- HfNb2N3 (space group P2/m, No. 10): rev-vdW-DF2 (remark: doubtful: it includes the strain energy of another functional's geometry) heat of formation -1.44 eV/atom
- HfZr2NbO8 (space group I-4): PBE (remark: doubtful: it includes the strain energy of another functional's geometry) heat of formation -3.15 eV/atom
- YBiAl2O6 (space group I-42m, No. 121): LDA (remark: doubtful: it includes the strain energy of another functional's geometry) heat of formation -3.03 eV/atom
- SnWS2Se2 (space group P3m1): r²SCAN (remark: doubtful: it includes the strain energy of another functional's geometry) heat of formation -0.34 eV/atom
- HfNb3C2N2 (space group P-6m2, No. 187): r²SCAN heat of formation -1.10 eV/atom
- Hg5ZnP2BiAs (space group Amm2, No. 38): PBE heat of formation 0.17 eV/atom
- VS2 (space group P42/mnm): r²SCAN (remark: doubtful: it includes the strain energy of another functional's geometry) heat of formation -0.87 eV/atom
- ordered Sn0.5Ge0.25Si0.25O2 (space group P-4m2, No. 115): LAK (remark: doubtful: it includes the strain energy of another functional's geometry) heat of formation -1.91 eV/atom
- PbTi2HfO6 (space group R32, No. 155): PBE heat of formation -2.46 eV/atom
- ordered Ge0.375Si0.625 (space group P3m1, No. 156): r²SCAN heat of formation 0.03 eV/atom
- PbHgSe2 (space group Cm, No. 8): rev-vdW-DF2 heat of formation -0.22 eV/atom
- ordered NiAs0.5Sb0.5 (space group P-6m2, No. 187): MACE-MPA-0 (machine-learned potential) heat of formation -0.25 eV/atom
- Ge2ZrHfO6 (space group Pmm2): PBEsol heat of formation -2.31 eV/atom
- manganese monogermanide (space group P2_13, No. 198): LDA (remark: doubtful: it includes the strain energy of another functional's geometry) heat of formation -0.09 eV/atom
- ordered Hf0.2Zr0.8Se2 (space group R-3m, No. 166): r²SCAN heat of formation -1.22 eV/atom
- CuCdMnF6 (space group P-31c): PBE+U heat of formation -2.39 eV/atom
- CoGa (space group R-3m): PET-OMat-S (machine-learned potential) heat of formation -0.09 eV/atom; vs measured: CoGa (B2, Pm-3m): formation enthalpy = -0.37 eV/atom
- MnP-type PtGe (space group Pnma): PBEsol heat of formation -0.51 eV/atom; vs measured: formation enthalpy = -91 kJ/mol (by direct synthesis calorimetry)
- ordered In0.25Ga0.375Al0.375N (space group Cm, No. 8): LDA (remark: doubtful: it includes the strain energy of another functional's geometry) heat of formation -0.94 eV/atom
- NiCl2 (space group Fm-3m): vdW-DF-cx heat of formation -0.31 eV/atom; vs measured: NiCl2 (trigonal, R-3m): formation enthalpy = -305 kJ/mol (298 K)
- TiZr2N3 (space group P-3m1): PET-MAD-S 1.6 (machine-learned potential) heat of formation -1.94 eV/atom
- MnBN2 (space group P-6m2, No. 187): rVV10 heat of formation -0.04 eV/atom
- TaTiSi4 (space group Amm2, No. 38): PBEsol heat of formation -0.52 eV/atom
- RuCoSn8 (space group I-4c2, No. 120): SevenNet-0 (machine-learned potential) heat of formation -0.12 eV/atom
- NbAsI (space group Cm, No. 8): PBE heat of formation -0.23 eV/atom
- Zr2SiN4 (space group Imma): PBE (remark: doubtful: it includes the strain energy of another functional's geometry) heat of formation -1.14 eV/atom
- BaTiTe3 (space group P63/mmc): SevenNet-0 (machine-learned potential) heat of formation -1.16 eV/atom
- TaReS3Te (space group P3m1, No. 156): MACE-MPA-0 (machine-learned potential) (remark: doubtful: it includes the strain energy of another functional's geometry) heat of formation -0.42 eV/atom
- ordered CdSe0.5Te0.5 (space group P3m1, No. 156): PBE heat of formation -0.52 eV/atom
- TiMo (space group Cmmm): optB88-vdW heat of formation -0.11 eV/atom
- Sb3B5N8 (space group P3m1, No. 156): PBE+D3(BJ) (remark: doubtful) heat of formation 0.17 eV/atom
- CdCoMnO4 (space group Pmmn, No. 59): PBE+U heat of formation -1.54 eV/atom